Crystal  Space group  experimental value  Method  Result
CaIn2N2  R-3m  -  Boltzmann equation in r2SCAN  relative coherence contribution to the lattice thermal conductivity at 300 K (BTE, r2SCAN) 0.79 %; κL anisotropy (max/min) at 300 K from the r²SCAN phonon BTE 1.27; minimum principal component of κph(300 K) from the BTE at the r²SCAN level 14.37 W m-1 K-1; mean phonon Γ/ω at 300 K (r2SCAN BTE) 1.58 %; BTE-calculated mean phonon thermal conductivity κph at 300 K using the r²SCAN functional 16.93 W m-1 K-1
CaMg3GeN4  I41/a  -  Boltzmann equation in r2SCAN  relative coherence contribution to the lattice thermal conductivity at 300 K (BTE, r2SCAN) 20.31 %; κL anisotropy (max/min) at 300 K from the r²SCAN phonon BTE 1.09; lowest directional κL at 300 K (r2SCAN) 4.29 W m-1 K-1; mean phonon Γ/ω at 300 K (r2SCAN BTE) 1.65 %; BTE-calculated mean phonon thermal conductivity κph at 300 K using the r²SCAN functional 4.54 W m-1 K-1
CaAl2As2  R-3m  -  Boltzmann equation in r2SCAN  relative coherence contribution to the lattice thermal conductivity at 300 K (BTE, r2SCAN) 0.80 %; κL anisotropy (max/min) at 300 K from the r²SCAN phonon BTE 1.18; minimum principal component of κph(300 K) from the BTE at the r²SCAN level 12.48 W m-1 K-1; mean phonon Γ/ω at 300 K (r2SCAN BTE) 0.76 %; avg. lattice thermal conductivity (LTC) at 300 K with the r2SCAN meta-GGA 14.0 W m-1 K-1
CuMnGaS3  Cm  -  Boltzmann equation in r2SCAN  relative coherence contribution to the lattice thermal conductivity at 300 K (BTE, r2SCAN) 2.00 %; mean phonon Γ/ω at 300 K (r2SCAN BTE) 2.50 %
MgMnO3  R-3  -  Boltzmann equation in r2SCAN  relative coherence contribution to the lattice thermal conductivity at 300 K (BTE, r2SCAN) 1.48 %; average frequency-normalised phonon broadening at 300 K at the r2SCAN level 0.8 %
Ga4Bi3As  I-42m  -  Boltzmann equation in r2SCAN+rVV10  relative coherence contribution to the lattice thermal conductivity at 300 K (BTE, r2SCAN) 1.00 %; mean phonon Γ/ω at 300 K (r2SCAN BTE) 1.00 %
InSiTe3  P-31m  InSiTe3 (P-3): thermal conductivity = 0.75 W/(m K) (polycrystal, 95% dense, 295 K, laser flash)  Boltzmann equation in r2SCAN+rVV10  relative coherence contribution to the lattice thermal conductivity at 300 K (BTE, r2SCAN) 5.27 %; κL anisotropy (max/min) at 300 K from the r²SCAN phonon BTE 2.78; κ_lat along the lowest-conductivity axis (T = 300 K, r2SCAN+rVV10) 0.89 W m-1 K-1; average frequency-normalised phonon broadening at 300 K from r2SCAN including dispersion interactions 2.3 %; BTE-calculated mean phonon thermal conductivity κph at 300 K using the r²SCAN functional 1.95 W m-1 K-1
NaScSi2O6 pyroxene  -  -  Boltzmann equation in r2SCAN  relative coherence contribution to the lattice thermal conductivity at 300 K (BTE, r2SCAN) 12.28 %; κL anisotropy (max/min) at 300 K from the r²SCAN phonon BTE 1.76; lowest directional κL at 300 K (r2SCAN) 3.75 W m-1 K-1; mean phonon Γ/ω at 300 K (r2SCAN BTE) 2.08 %; BTE-calculated mean phonon thermal conductivity κph at 300 K using the r²SCAN functional 4.73 W m-1 K-1
ordered Mg0.5Zn0.5Se  Pmn21  -  Boltzmann equation in r2SCAN+rVV10  relative coherence contribution to the lattice thermal conductivity at 300 K (BTE, r2SCAN) 1.00 %; κL anisotropy (max/min) at 300 K from the r²SCAN phonon BTE 1.15; minimum principal component of κph(300 K) from the BTE at the r²SCAN level 12.08 W m-1 K-1; mean phonon Γ/ω at 300 K (r2SCAN BTE) 0.80 %; average lattice thermal conductivity at 300 K (r2SCAN+rVV10) 12.8 W m-1 K-1
AgCuSe2  C2/m  -  Boltzmann equation in r2SCAN+rVV10  relative coherence contribution to the lattice thermal conductivity at 300 K (BTE, r2SCAN) 6.00 %; mean phonon Γ/ω at 300 K (r2SCAN BTE) 3.50 %
In2CS  I-42d  -  Boltzmann equation in r2SCAN  relative coherence contribution to the lattice thermal conductivity at 300 K (BTE, r2SCAN) 0.72 %; κL anisotropy (max/min) at 300 K from the r²SCAN phonon BTE 1.11; minimum principal component of κph(300 K) from the BTE at the r²SCAN level 15.05 W m-1 K-1; mean phonon Γ/ω at 300 K (r2SCAN BTE) 0.68 %; BTE-calculated mean phonon thermal conductivity κph at 300 K using the r²SCAN functional 15.58 W m-1 K-1; average lattice thermal conductivity at 300 K for a grain size of 20 nm (r2SCAN) 3.06 W m-1 K-1
Sn2MoO6  P42/mnm  -  Boltzmann equation in r2SCAN  relative coherence contribution to the lattice thermal conductivity at 300 K (BTE, r2SCAN) 3.64 %; mean phonon Γ/ω at 300 K (r2SCAN BTE) 1.33 %
MgCoF6  R-3  -  Boltzmann equation in r2SCAN  relative coherence contribution to the lattice thermal conductivity at 300 K (BTE, r2SCAN) 7.19 %; average frequency-normalised phonon broadening at 300 K at the r2SCAN level 2.8 %
Janus SnSeS  P3m1  -  Boltzmann equation in r2SCAN+rVV10  relative coherence contribution to the lattice thermal conductivity at 300 K (BTE, r2SCAN) 1.00 %; κL anisotropy (max/min) at 300 K from the r²SCAN phonon BTE 6.40; minimum principal component of κph(300 K) from the BTE at the r²SCAN level 1.87 W m-1 K-1; mean phonon Γ/ω at 300 K (r2SCAN BTE) 2.10 %; average lattice thermal conductivity at 300 K (r2SCAN+rVV10) 8.6 W m-1 K-1
Ga3VO7  R3m  -  Boltzmann equation in r2SCAN  relative coherence contribution to the lattice thermal conductivity at 300 K (BTE, r2SCAN) 11.10 %; κL anisotropy (max/min) at 300 K from the r²SCAN phonon BTE 1.06; minimum principal component of κph(300 K) from the BTE at the r²SCAN level 4.10 W m-1 K-1; mean phonon Γ/ω at 300 K (r2SCAN BTE) 3.83 %; BTE-calculated mean phonon thermal conductivity κph at 300 K using the r²SCAN functional 4.26 W m-1 K-1; average lattice thermal conductivity at 300 K for a grain size of 20 nm (r2SCAN) 2.31 W m-1 K-1
Y3RuO6  R-3  -  Boltzmann equation in r2SCAN  relative coherence contribution to the lattice thermal conductivity at 300 K (BTE, r2SCAN) 6.22 %; average frequency-normalised phonon broadening at 300 K at the r2SCAN level 1.7 %
Fe3Si2O8  P21/c  -  Boltzmann equation in r2SCAN  relative coherence contribution to the lattice thermal conductivity at 300 K (BTE, r2SCAN) 7.90 %; average frequency-normalised phonon broadening at 300 K at the r2SCAN level 2.2 %
Ba2La2O5  Cmce  -  Boltzmann equation in r2SCAN  relative coherence contribution to the lattice thermal conductivity at 300 K (BTE, r2SCAN) 29.37 %; κL anisotropy (max/min) at 300 K from the r²SCAN phonon BTE 1.27; minimum principal component of κph(300 K) from the BTE at the r²SCAN level 1.53 W m-1 K-1; mean phonon Γ/ω at 300 K (r2SCAN BTE) 5.68 %; avg. lattice thermal conductivity (LTC) at 300 K with the r2SCAN meta-GGA 1.76 W m-1 K-1
Cu2CdSnSeS3  Cm  -  Boltzmann equation in r2SCAN  relative coherence contribution to the lattice thermal conductivity at 300 K (BTE, r2SCAN) 2.03 %; r2SCAN anisotropy ratio (max/min) of the lattice thermal conductivity κL at 300 K 1.22; lowest directional κL at 300 K (r2SCAN) 4.79 W m-1 K-1; average frequency-normalised phonon broadening at 300 K at the r2SCAN level 3.2 %; BTE-calculated mean phonon thermal conductivity κph at 300 K using the r²SCAN functional 5.25 W m-1 K-1
SrCa2O3  P-3m1  -  Boltzmann equation in r2SCAN  relative coherence contribution to the lattice thermal conductivity at 300 K (BTE, r2SCAN) 2.78 %; κL anisotropy (max/min) at 300 K from the r²SCAN phonon BTE 1.15; minimum principal component of κph(300 K) from the BTE at the r²SCAN level 8.25 W m-1 K-1; mean phonon Γ/ω at 300 K (r2SCAN BTE) 2.12 %; BTE-calculated mean phonon thermal conductivity κph at 300 K using the r²SCAN functional 9.09 W m-1 K-1; average lattice thermal conductivity at 300 K for a grain size of 20 nm (r2SCAN) 4.12 W m-1 K-1
LaPdBi  F-43m  -  Boltzmann equation in r2SCAN  relative coherence contribution to the lattice thermal conductivity at 300 K (BTE, r2SCAN) 1.88 %; κL anisotropy (max/min) at 300 K from the r²SCAN phonon BTE 1.00; minimum principal component of κph(300 K) from the BTE at the r²SCAN level 2.66 W m-1 K-1; average frequency-normalised phonon broadening at 300 K at the r2SCAN level 1.3 %; BTE-calculated mean phonon thermal conductivity κph at 300 K using the r²SCAN functional 2.66 W m-1 K-1
chalcopyrite CuGaSe2  I-42d  -  Boltzmann equation in r2SCAN  relative coherence contribution to the lattice thermal conductivity at 300 K (BTE, r2SCAN) 1.62 %; κL anisotropy (max/min) at 300 K from the r²SCAN phonon BTE 1.08; minimum principal component of κph(300 K) from the BTE at the r²SCAN level 8.09 W m-1 K-1; average frequency-normalised phonon broadening at 300 K at the r2SCAN level 1.7 %; BTE-calculated mean phonon thermal conductivity κph at 300 K using the r²SCAN functional 8.30 W m-1 K-1
ordered ZnTe0.5Se0.5  R3m  -  Boltzmann equation in r2SCAN  relative coherence contribution to the lattice thermal conductivity at 300 K (BTE, r2SCAN) 0.66 %; κL anisotropy (max/min) at 300 K from the r²SCAN phonon BTE 1.05; minimum principal component of κph(300 K) from the BTE at the r²SCAN level 10.89 W m-1 K-1; mean phonon Γ/ω at 300 K (r2SCAN BTE) 1.05 %; avg. lattice thermal conductivity (LTC) at 300 K with the r2SCAN meta-GGA 11.2 W m-1 K-1
Ca3Ta2O8  I41/a  -  Boltzmann equation in r2SCAN  relative coherence contribution to the lattice thermal conductivity at 300 K (BTE, r2SCAN) 35.66 %; average frequency-normalised phonon broadening at 300 K at the r2SCAN level 3.5 %
Cd3Zr2O7  Cmc21  -  Boltzmann equation in r2SCAN  relative coherence contribution to the lattice thermal conductivity at 300 K (BTE, r2SCAN) 27.93 %; κL anisotropy (max/min) at 300 K from the r²SCAN phonon BTE 1.20; lowest directional κL at 300 K (r2SCAN) 1.90 W m-1 K-1; mean phonon Γ/ω at 300 K (r2SCAN BTE) 3.79 %; BTE-calculated mean phonon thermal conductivity κph at 300 K using the r²SCAN functional 2.09 W m-1 K-1
CdInPSe  R3m  -  Boltzmann equation in r2SCAN+rVV10  relative coherence contribution to the lattice thermal conductivity at 300 K (BTE, r2SCAN) 0.55 %; κL,max/κL,min (r2SCAN+vdW, 300 K) 1.17; κ_lat along the lowest-conductivity axis (T = 300 K, r2SCAN+rVV10) 8.70 W m-1 K-1; average frequency-normalised phonon broadening at 300 K from r2SCAN including dispersion interactions 1.5 %; BTE-calculated mean phonon thermal conductivity κph at 300 K using the r²SCAN functional 9.67 W m-1 K-1
AuAsS  Pca21  -  Boltzmann equation in r2SCAN+rVV10  relative coherence contribution to the lattice thermal conductivity at 300 K (BTE, r2SCAN) 0.37 %; κL anisotropy (max/min) at 300 K from the r²SCAN phonon BTE 10.40; κ_lat along the lowest-conductivity axis (T = 300 K, r2SCAN+rVV10) 2.00 W m-1 K-1; average frequency-normalised phonon broadening at 300 K from r2SCAN including dispersion interactions 0.8 %; BTE-calculated mean phonon thermal conductivity κph at 300 K using the r²SCAN functional 13.14 W m-1 K-1
TiW2O8  C2/c  -  Boltzmann equation in r2SCAN  relative coherence contribution to the lattice thermal conductivity at 300 K (BTE, r2SCAN) 26.97 %; κL anisotropy (max/min) at 300 K from the r²SCAN phonon BTE 1.10; minimum principal component of κph(300 K) from the BTE at the r²SCAN level 2.43 W m-1 K-1; mean phonon Γ/ω at 300 K (r2SCAN BTE) 3.24 %; avg. lattice thermal conductivity (LTC) at 300 K with the r2SCAN meta-GGA 2.59 W m-1 K-1
wurtz-stannite AgCd2GaS4  -  -  Boltzmann equation in r2SCAN+rVV10  relative coherence contribution to the lattice thermal conductivity at 300 K (BTE, r2SCAN) 6.03 %; κL,max/κL,min (r2SCAN+vdW, 300 K) 1.17; κ_lat along the lowest-conductivity axis (T = 300 K, r2SCAN+rVV10) 1.62 W m-1 K-1; average frequency-normalised phonon broadening at 300 K from r2SCAN including dispersion interactions 2.2 %; BTE-calculated mean phonon thermal conductivity κph at 300 K using the r²SCAN functional 1.77 W m-1 K-1
Mg4Te3S  P-4m2  -  Boltzmann equation in r2SCAN+rVV10  relative coherence contribution to the lattice thermal conductivity at 300 K (BTE, r2SCAN) 0.99 %; κL anisotropy (max/min) at 300 K from the r²SCAN phonon BTE 1.42; minimum principal component of κph(300 K) from the BTE at the r²SCAN level 6.17 W m-1 K-1; mean phonon Γ/ω at 300 K (r2SCAN BTE) 0.92 %; BTE-calculated mean phonon thermal conductivity κph at 300 K using the r²SCAN functional 7.90 W m-1 K-1; r²SCAN+rVV10 κl,avg at T = 300 K and grain size d = 20 nm 2.15 W m-1 K-1
ZrGe2O6  P42/mnm  -  Boltzmann equation in r2SCAN  relative coherence contribution to the lattice thermal conductivity at 300 K (BTE, r2SCAN) 7.85 %; κL anisotropy (max/min) at 300 K from the r²SCAN phonon BTE 1.20; lowest directional κL at 300 K (r2SCAN) 9.00 W m-1 K-1; mean phonon Γ/ω at 300 K (r2SCAN BTE) 2.26 %; BTE-calculated mean phonon thermal conductivity κph at 300 K using the r²SCAN functional 9.61 W m-1 K-1
ordered Mg0.5Zn0.5Te0.5S0.5  R3m  -  Boltzmann equation in r2SCAN+rVV10  relative coherence contribution to the lattice thermal conductivity at 300 K (BTE, r2SCAN) 1.00 %; κL anisotropy (max/min) at 300 K from the r²SCAN phonon BTE 1.52; minimum principal component of κph(300 K) from the BTE at the r²SCAN level 11.46 W m-1 K-1; mean phonon Γ/ω at 300 K (r2SCAN BTE) 0.90 %; average lattice thermal conductivity at 300 K (r2SCAN+rVV10) 15.45 W m-1 K-1